Computed values

According to HISS, C1 Ge5 Si2 (P3m1, no. 156) (-1.5% uniaxial strain parallel to [11-20]) has a volume of 18.8 Å³/atom.
At the SG4 level, Ge2 P4 Ru1 Sn2 (P1, no. 1) shows a volume of 19.5 Å³/atom.
According to DFT-PBEsol, CsRbGeCl4 (I4mm) (+2% uniaxial strain along [110]) has a volume of 32.0 Å³/atom.
At the DFT-PBEsol level, F2 Mg1 S1 Sr1 (P4mm, no. 99) shows a volume of 17.2 Å³/atom.
According to r2SCAN+rVV10, PbCdTe2 (P3m1) has a volume of 33.9 Å³/atom.
At the r2SCAN+SOC level, V2Ir3Ga (P4/mmm) shows a volume of 13.7 Å³/atom.
At the DFT-r2SCAN level, In2 Lu1 Sc1 (P4/mmm, no. 123) shows a volume of 23.4 Å³/atom.
According to DFT-r2SCAN, MoTaCN (P31m) has a volume of 11.3 Å³/atom.
According to r2SCANh, KBr3 (potassium tribromide) (R-3m, no. 166) has a volume of 46.8 Å³/atom.
According to DFT-PBEsol, AuScTe2 (I-42d) has a volume of 32.1 Å³/atom.
According to DFT-r2SCAN, Au1 Ga1 Se3 Zn1 (Cm, no. 8) has a volume of 23.9 Å³/atom.
At the DFT (LDA) level, Cu2 P1 S8 Sb1 (C2, no. 5) shows a volume of 21.6 Å³/atom.
At the DFT-r2SCAN level, ScAsS (P4/nmm) shows a volume of 18.2 Å³/atom.
According to PET-OMAD-S (machine-learned potential), Bi1 In1 O4 (P2/c, no. 13) (-1.5% isotropic strain within the (001) plane) has a volume of 12.9 Å³/atom.
At the DFT-PBEsol level, BeHF (I212121) shows a volume of 10.5 Å³/atom.
At the r2SCAN+rVV10 level, F6 Fr1 Rh1 (R-3, no. 148) shows a volume of 17.2 Å³/atom.
According to rev-vdW-DF2, L12 Pt3In (+0.75% uniaxial strain parallel to [111]) has a volume of 16.4 Å³/atom. When unstrained Pt3In (Pm-3m) is measured, the volume is 15.86 Å³/atom (diffraction).
At the DFT-r2SCAN level, tetragonal perovskite barium metaplumbate (+1% isotropic strain within the (100) plane) shows a volume of 15.9 Å³/atom. As measured, unstrained BaPbO3 (C2/m) has a volume of 15.47 Å³/atom (diffraction).
At the DFT (LDA) level, Co2 Ga2 Ge1 (P-3m1, no. 164) shows a volume of 12.9 Å³/atom.
At the PET-OMAD-S (machine-learned potential) level, Ga1 La2 Y1 (P4/mmm, no. 123) shows a volume of 27.1 Å³/atom.
According to DFT-PBEsol, GaAlP2 (Pmn21) has a volume of 20.3 Å³/atom.
According to r2SCAN+SOC, Au4 In7 Pd1 (P-43m, no. 215) has a volume of 22.7 Å³/atom.
According to DFT-PBEsol, Au1 Cu1 Si2 Sr1 (I-4m2, no. 119) (-0.8% uniaxial strain parallel to [001]) has a volume of 18.1 Å³/atom.
According to DFT (LDA), Nb1 Ta2 V3 (R-3m, no. 166) has a volume of 15.2 Å³/atom.
According to optB86b-vdW, InAl3N2As2 (P3m1) has a volume of 17.7 Å³/atom.
At the AM05 level, Ca8 Ge1 P2 Sn1 (I4/mmm, no. 139) (at 3 gigapascals) shows a volume of 27.3 Å³/atom.
According to DFT-r2SCAN, Al1 S4 W1 (Cmmm, no. 65) has a volume of 19.0 Å³/atom.
At the DFT-PBEsol level, As1 Be1 Li1 (P4/nmm, no. 129) (+1.5% isotropic strain within the (100) plane) shows a volume of 14.6 Å³/atom. As measured, unstrained As1 Be1 Li1 (P4/nmm) has a volume of 14.57 Å³/atom (diffraction).
According to SevenNet-0 (machine-learned potential), Ba2V2Se2OF2 (I4/mmm) (+1.5% uniaxial strain along [100]) (remark: not the ground state) has a volume of 20.7 Å³/atom.
According to DFT-HSE06, Ge2 Hf1 O8 Sn1 (Cm, no. 8) has a volume of 12.0 Å³/atom.
At the DFT-HSE06 level, As2 Ga3 In1 Sb2 (R3m, no. 160) (-1.5% isotropic strain within the (11-20) plane) shows a volume of 26.8 Å³/atom.
According to rev-vdW-DF2, Ge4 S1 Se1 Te2 (R3m, no. 160) has a volume of 25.6 Å³/atom.